First-principles data

r2SCAN meta-GGA run on GdSH (space group #129), pressurized to 6 GPa finished: volume per atom = 15 Å³ per atom
GGA-PBEsol run on Cs2Cu2Cd2Se3S (space group Cm) finished: volume per atom = 28 Å³ per atom
SevenNet-0 (machine-learned potential) run on CuPb5 (space group P4/mmm) finished: volume per atom = 28 Å³ per atom
r2SCAN meta-GGA run on C3Si (space group #51), (001) in-plane biaxial strain of +3% finished: volume per atom = 8 Å³ per atom
r²SCAN+D3(BJ) run on BiCl3 (space group #59) finished: volume per atom = 28 Å³ per atom [measured: BiCl3 (Pna21): volume = 27.58 Å³/atom (diffraction)]
r2SCAN meta-GGA run on Ba2ZnAg3Sn4 (space group #115) finished: volume per atom = 27 Å³ per atom
GGA-PBEsol run on Fe3PdNi12 (space group #123) finished: volume per atom = 11 Å³ per atom
MACE-MPA-0 (machine-learned potential) run on B-Ta2O5, ε_[100] = -3%, uniaxial finished: volume per atom = 12 Å³ per atom [measured: unstrained Ta2O5 (Pmmm): volume = 12.73 Å³/atom (diffraction)]
PET-OMat-S (machine-learned potential) run on Sc3SiS2 (space group #71), (001) in-plane biaxial strain of +1% finished: volume per atom = 19 Å³ per atom
GGA-PBEsol run on TeS (space group #1), pressurized to 0.5 GPa finished: volume per atom = 25 Å³ per atom
GGA-PBEsol run on Mg3ZnV2O8 (space group #166) finished: volume per atom = 10 Å³ per atom
SG4 run on Li3AuS2 (space group R32) finished: volume per atom = 22 Å³ per atom [measured: Li3AuS2 (Ibam): volume = 17.04 Å³/atom (153 K, diffraction)]
GGA-PBEsol run on BaAl2O4 (space group P6322), +1.2% biaxial strain in the (0001) plane finished: volume per atom = 15 Å³ per atom [measured: unstrained BaAl2O4 (P6322): volume = 14.88 Å³/atom (diffraction)]
HSE06 hybrid DFT run on CdHg2ZnTe4 (space group #115) finished: volume per atom = 34 Å³ per atom
r²SCAN+SOC run on LaRhTl4Si2 (space group #123) finished: volume per atom = 24 Å³ per atom
GGA-PBEsol run on Ag7Cu (space group #12) finished: volume per atom = 16 Å³ per atom
GGA-PBEsol run on Al3NiS6 (space group R-3) finished: volume per atom = 17 Å³ per atom
GGA-PBEsol run on Ba2CuB2O6 (space group #166) finished: volume per atom = 12 Å³ per atom [measured: Ba2CuB2O6 (Pnma): volume = 14.30 Å³/atom (diffraction)]
MACE-MPA-0 (machine-learned potential) run on BaCa2CuSnSiO8 (space group P3) finished: volume per atom = 14 Å³ per atom
r2SCAN meta-GGA run on TiRu2Ni (space group #123) finished: volume per atom = 13 Å³ per atom
PET-OMat-S (machine-learned potential) run on WTiIr2O8 (space group #35), (100) in-plane biaxial strain of +1% finished: volume per atom = 11 Å³ per atom
GGA-PBEsol run on Ag2GeS3 (space group #36), ε_[010] = -3.6%, uniaxial finished: volume per atom = 21 Å³ per atom [measured: unstrained Ag2GeS3 (Cmc21): volume = 22.06 Å³/atom (diffraction)]
GGA-PBEsol run on Cs3MoO3H3 (space group #146) finished: volume per atom = 20 Å³ per atom
HSE06 hybrid DFT run on MgTl2CdF6 (space group #123), pressurized to 6 GPa finished: volume per atom = 15 Å³ per atom
r2SCAN meta-GGA run on K3TeO3F3 (space group #146), (0001) in-plane biaxial strain of -3% finished: volume per atom = 17 Å³ per atom
SCAN+rVV10 run on hR24-WB3 finished: volume per atom = 9 Å³ per atom
GGA-PBEsol run on Au4Ag4Ge (space group #139) finished: volume per atom = 17 Å³ per atom
r²SCAN+D3(BJ) run on VSn4S6Se4 (space group #156) finished: volume per atom = 23 Å³ per atom
r²SCAN+D3(BJ) run on C20H12N4NiS8 (space group #2), pressurized to 2 GPa finished: volume per atom = 11 Å³ per atom [measured: C20H12N4NiS8 (P-1) at ambient pressure: volume = 13.13 Å³/atom (293 K, diffraction)]
CHGNet 0.3.0 (machine-learned potential) run on VTaSiC3 (space group #156), ε_[1-100] = -1%, uniaxial finished: volume per atom = 12 Å³ per atom
r²SCAN+D3(BJ) run on rock salt InP finished: volume per atom = 20 Å³ per atom [measured: InP (F-43m): volume = 25.03 Å³/atom (diffraction)]
r²SCAN+rVV10 run on BaPd3Ge (space group #74) finished: volume per atom = 21 Å³ per atom